Computed values

According to DFT (LDA), a neutral Mo vacancy in TiMoS2Se2 [P3m1] (24-atom cell, from the pure elements) (remark: doubtful: it includes the strain energy of another functional's geometry) has a ΔEf of 5.46 eV.
At the B3PW91 level, monoclinic Sr2CN2ClBr [No. 8] shows a calculated largest gap near EF of 5.751 eV and a calculated HOMO-LUMO energy gap ΔEHL of 5.751 eV.
At the DFT-HSE06 level, Ir_As (site 3 of 4) in monoclinic AsS2 [No. 4] (1 out of 8) (remark: doubtful: it includes the strain energy of another functional's geometry) shows an energy of substitution of 0.62 eV.
At the vdW-DF-cx level, Nb4CoAs [P4/mcc] shows a density of electronic states g(E) within roughly 0.4 eV on either side of the Fermi level of 0.846 states/eV per atom.
At the SCAN+rVV10 level, Pt_Ir^× in trigonal Sr6IrPt [No. 163] (32-atom supercell, referenced to the pure elements) (remark: doubtful: it includes the strain energy of another functional's geometry) shows a ΔEf of -1.80 eV.
At the DFT-r2SCAN level, orthorhombic NbTa4Mo4 [No. 44] shows a mean Ta–neighbor distance (8 nearest neighbors) of 2.818 Å.
According to DFT-PBEsol, the rhombohedral AgCu3Al3 (11-20) surface [No. 160] (t_film = 4.1 Å) (remark: doubtful: the cells may differ in a second way, such as a distortion that only some of them made, so their differences needn't come from the stated change) has a WF of 4.44 eV.
At the DFT-HSE06 level, the orthorhombic SrAgAl2Si (1 0 0) surface [No. 44] (t_film = 6.3 Å) (remark: doubtful: it includes the strain energy of another functional's geometry) shows a surface formation energy of 1.08 J/m^2.
According to DFT-r2SCAN, hexagonal VWRh6 [No. 187] has a unit-cell parameter a of 5.426 Å and a c-axis lattice parameter of 4.313 Å.
According to evGW0@r2SCAN, baddeleyite-type titanium dioxide [No. 14] has a calculated largest gap near EF of 3.935 eV and a calculated HOMO-LUMO energy gap ΔEHL of 3.935 eV. Experimentally, TiO2 (anatase, I41/amd) has a band gap of 3.26 eV.
At the DFT-HSE06 level, Sb substituting for V in VMoN2 [P-6m2] (1 in 9) (remark: doubtful: it includes the strain energy of another functional's geometry) shows an energy of substitution of 7.45 eV.
According to PBEsol+SOC, the monoclinic Mn3Co2 (0 0 1) surface [No. 15] (t_film = 5.8 Å) (remark: doubtful) has a calculated bandgap of 0.00 eV.
At the DFT-r2SCAN level, Fe_Pd^× (site 3 of 3) in tetragonal FePd3 [No. 139] (supercell of 32 atoms, under palladium-rich conditions) shows a ΔEf of 0.71 eV.
According to DFT-HSE06, hexagonal Na3LiB4C4 [No. 187] (remark: doubtful: the cell and its end members may not have kept one structure) has an alloy formation enthalpy from the P-6m2 parent compounds NaBC and LiBC of 25.61 meV/atom.
At the MS0 level, CrSb3S8 [R-3m] shows a density of electronic states g(E) within roughly 0.4 eV on either side of the Fermi level of 0.284 states/eV per atom, an electron spin polarization in an energy window around EF of -10.36 % and a highest spin magnetic moment among all atomic sites of 2.638 Bohr magnetons.
According to DFT-r2SCAN, A15 Nb3Ga has a ρ of 8.416 g/cm^3, a mean nearest-neighbor separation of 2.657 Å, a unit-cell parameter a of 5.161 Å and a mean Ga–neighbor distance (12 nearest neighbors) of 2.885 Å. In experiments on Nb3Ga (Pm-3n), a = 5.164 Å (diffraction).
According to DFT-r2SCAN, P_N (site 2 of 8) in trigonal W2Mo5CrN8 [No. 156] (3.12% P substitution) has a density of electronic states g(E) within roughly 0.4 eV on either side of the Fermi level of 0.448 states/eV per atom.
At the DFT-r2SCAN level, the monoclinic Ru2Co3Ni2 (0 1 0) surface [No. 8] (t_film = 5.3 Å) shows a density of electronic states g(E) within roughly 0.2 eV on either side of the Fermi level of 0.988 states/eV per atom, an electron spin polarization in an energy window around EF of -41.95 % and a highest spin magnetic moment among all atomic sites of 2.159 Bohr magnetons.
According to DFT-PBEsol, the (010) surface of Na2ZrSe3 [C2/m] (12.0 Å film) has an ionisation energy of 5.71 eV.
At the DFT-r2SCAN level, a neutral Ge-on-Si antisite (site 2 of 5) in W3MoGeSi7 [Imm2] (36-atom cell) shows an average outward movement of the atoms coordinating the defect site of 0.025 Å and a maximum host-atom displacement of 0.031 Å.
At the DFT-PBEsol level, rhombohedral Mg3ZrCu4 [No. 166] shows an atomic volume of 15.5 Å³/atom.
At the MACE-MPA-0 (machine-learned potential) level, monoclinic Bi2Sb2AsP3 [No. 8] shows an atomic volume of 26.3 Å³/atom.
At the r2SCAN+D4 level, the tetragonal Ag3Cu2 (1 1 0) surface [No. 139] (t_film = 7.9 Å) shows a surface formation energy of 1.40 J/m^2.
According to optB88-vdW, trigonal Ga3BAs4 [No. 156] has a density of electronic states g(E) within roughly 0.4 eV on either side of the Fermi level of 0.036 states/eV per atom.
At the BEEF-vdW level, the (110) surface of FePd8 [I4/mmm] (11.6 Å film) shows a WF of 5.16 eV.
At the DFT-r2SCAN level, V_Sr^× (8-fold site) in triclinic Sr4Hf3TiO12 [No. 2] (cell size N_atoms = 40) (remark: doubtful: the moment doesn't fit the electron count, so bands are partly filled on this k-mesh) shows a net spin magnetisation per cell of 1.778 Bohr magnetons and a highest spin magnetic moment among all atomic sites of 0.509 Bohr magnetons.
At the DFT-r2SCAN level, tetragonal Au4Cu4Ge [No. 139] shows a ΔEf of 0.06 eV atom⁻¹.
According to r2SCAN+SOC, the hexagonal Ca3ZnAl3Ge2 (10-10) surface [No. 189] (t_film = 6.0 Å) has a WF of 3.32 eV.
According to DFT-r2SCAN, the orthorhombic ordered GaP0.2Sb0.8 (0 1 0) surface [No. 44] (t_film = 10.6 Å) has a surface formation energy of 0.61 J/m^2.
According to SevenNet-0 (machine-learned potential), the tetragonal SrCa2Al (1 1 0) surface [No. 99] (t_film = 5.4 Å) has a surface formation energy of 0.26 J/m^2.
According to DFT (LDA), the tetragonal SrPd2GaSn (1 0 0) surface [No. 129] (t_film = 6.9 Å) (remark: doubtful: it includes the strain energy of another functional's geometry) has a surface formation energy of 1.13 J/m^2.
According to PET-OMat-S (machine-learned potential), the (010) surface of Ir5Pt [Cmmm] (11.6 Å film) has a surface formation energy of 2.96 J/m^2.